Task: estimate the revPBE result for the (0001) surface of Mn3Pt (P63/mmc) (4.0 Å film) (remark: doubtful).
Answer: density of states within about 0.2 eV of the Fermi level 1.309 states/eV per atom

Task: estimate the SevenNet-l3i5 (machine-learned potential) result for ordered Zn0.5Cd0.5Mn2S4 (F-43m).
Answer: formation energy -0.58 eV per atom

Q: What does AM05 give for a neutral Mo interstitial in KAlMo2O8 (P-3m1) (36-atom cell, from the pure elements) (remark: doubtful: it includes the strain energy of another functional's geometry)?
A: The formation energy is 4.74 eV.

Task: estimate the rev-vdW-DF2 result for neutral Se_Te in CrSeTe (P3m1) (27-atom supercell, elemental reference states).
Answer: formation energy -0.39 eV

Q: What does DFT-PBE give for neutral V_Ge in WGeSi (I4mm) (27-atom supercell, elemental reference states)?
A: The formation energy is 1.74 eV.

Task: estimate the PBE+rVV10L result for the intermetallic Li2Au5(100) surface (C2/m) (9.4 Å thick film) (remark: doubtful: it includes the strain energy of another functional's geometry).
Answer: surface energy 0.83 J/m²

Task: estimate the DFT-PBE result for the (010) surface of titanium molybdenum nitride (Ti3MoN2) (Imm2) (8.4 Å thick film).
Answer: mean distance to the nearest neighbour 2.024 Å, distance between the film's outermost nuclei 6.535 Å and shortest distance between two atoms 1.963 Å

Task: estimate the GFN1-xTB (tight binding) result for an isolated sheet of niobium tungsten selenide (NbWSe4).
Answer: density of states within about 0.4 eV of the Fermi level 0.689 states/eV per atom

Q: What does MACE-MPA-0 (machine-learned potential) give for intermetallic CoNiAl (P3m1)?
A: The shear modulus (Hill average) is 68.88 GPa, the Young's modulus (Hill average) is 180.3 GPa, the elastic constant C11 is 253.9 GPa, the elastic constant C12 is 108.2 GPa, the elastic constant C13 is 90.42 GPa and the elastic constant C33 is 333.8 GPa.

Task: estimate the PW91 result for magnesium phosphide (Mg3P2) (Pn-3m).
Answer: formation energy -0.55 eV per atom
In experiments on Mg3P2 (Ia-3), the formation enthalpy is -464.6 kJ/mol (298 K, relative to white phosphorus).

Task: estimate the DFT-PBE result for the ordered Ba0.5Sr0.5ZnOS(010) surface (Amm2) (9.6 Å thick film) (remark: doubtful: it includes the strain energy of another functional's geometry).
Answer: surface energy 0.86 J/m²

Task: estimate the DFT-r2SCAN result for the (11-20) surface of strontium aluminum silicide (SrAl2Si2) (P-3m1) (12.5 Å thick film).
Answer: electron affinity 3.37 eV

Task: estimate the DFT-PBE result for neutral Al_Cd in defect chalcopyrite CdAl2Te4 (I-4) (35-atom host supercell).
Answer: mean outward shift of the defect site's first shell of neighbours -0.139 Å and largest shift of a host atom 0.144 Å

Q: What does PET-OMat-S (machine-learned potential) give for LiLaInGa5 (P4/mmm)?
A: The energy of mixing from LiLaIn6 and LiLaGa6 in the P4/mmm structure is 18.13 meV/atom.

Q: What does DFT-r2SCAN give for the (110) surface of strontium boride (SrB6) (Pm-3m) (8.9 Å thick film)?
A: The mean distance to the nearest neighbour is 1.871 Å, the distance between the film's outermost nuclei is 7.609 Å and the shortest distance between two atoms is 1.622 Å.

Q: What does DFT-PBEsol give for cesium lead tin iodide (Cs2PbSnI6) (P4/mmm)?
A: The volume is 47.3 Å³ per atom.

Q: What does DFT-PBE give for TaNbAl6 (C2/m) (remark: without LO-TO splitting)?
A: The highest zone-center phonon frequency is 363 cm⁻¹.

Q: What does HSE06@PBE give for the Li4NH(110) surface (I4_1/a) (3.4 Å thick film)?
A: The ionization potential is 3.61 eV.

Task: estimate the DFT-PBEsol result for the PbSb2O6-type SrSb2O6(10-11) surface (P-31m) (10.5 Å thick film).
Answer: mean distance to the nearest neighbour 2.034 Å, distance between the film's outermost nuclei 9.248 Å and shortest distance between two atoms 1.870 Å

Task: estimate the DFT-r2SCAN result for intermetallic CoNiAl2 (P2_1).
Answer: lattice constant a 4.565 Å, lattice constant b 4.559 Å, lattice constant c 4.572 Å, density 5.989 g/cm³, mean distance to the nearest neighbour 2.375 Å and β of the conventional cell 90.31 °

Task: estimate the revPBE result for the IrCoGeSi(100) surface (P2_1) (13.9 Å thick film).
Answer: density of states within about 0.2 eV of the Fermi level 0.696 states/eV per atom

Q: What does DFT-PBEsol give for Zr_Nb in niobium arsenide (NbAs) (I4_1md) (sublattice concentration 1/18)?
A: The lattice constant a is 3.443 Å, the lattice constant c is 11.67 Å, the mean distance from the doped site to its 6 nearest neighbours is 2.654 Å and the change in volume per atom is 0.824 %.

Task: estimate the DFT-PBEsol result for neutral V_O (site 2 of 3) in ordered Ba0.5Sr0.5TaO3 (P4/mmm) (30-atom host supercell).
Answer: density of states within about 0.4 eV of the Fermi level 0.288 states/eV per atom

Task: estimate the DFT-r2SCAN result for intermetallic NiCu (P-6m2).
Answer: density of states within about 0.2 eV of the Fermi level 0.768 states/eV per atom, mean Fermi velocity 3.626 10⁵ m/s, spin polarisation near the Fermi level -42.08 % and largest spin moment on one atom 0.278 μB

Q: What does DFT-PBEsol give for Sb substituting for Mg in MgO (Fm-3m) (1 in 16)?
A: The substitution energy is 8.47 eV.

Task: estimate the DFT-PBEsol result for TaRe (Cmmm).
Answer: density of states within about 0.4 eV of the Fermi level 0.520 states/eV per atom

Task: estimate the r²SCAN+SOC result for Ca substituting for Y in YRu2Si2 (I4/mmm) (1 in 5).
Answer: density of states within about 0.4 eV of the Fermi level 0.446 states/eV per atom

Task: estimate the PBE+D3(BJ) result for ordered HfSe1.5S0.5 (P-3m1).
Answer: bulk modulus 37 GPa

Q: What does DFT-r2SCAN give for a neutral Sb vacancy in AlSb (F-43m) (32-atom cell)?
A: The largest spin moment on one atom is 0.051 μB.

Q: What does MACE-MPA-0 (machine-learned potential) give for cadmium oxide (CdO) (Fm-3m)?
A: The formation energy is -1.16 eV per atom.
In experiments on it, the formation enthalpy is -258.4 kJ/mol (298 K, Kubaschewski thermochemical tables).

Q: What does DFT-r2SCAN give for intermetallic Ru2RhCo2 (R3m)?
A: The density of states within about 0.2 eV of the Fermi level is 1.086 states/eV per atom, the spin polarisation near the Fermi level is -18.86 % and the largest spin moment on one atom is 1.979 μB.

Q: What does optB88-vdW give for ZrMo2WTe8 (Pm)?
A: The density of states within about 0.4 eV of the Fermi level is 0.520 states/eV per atom.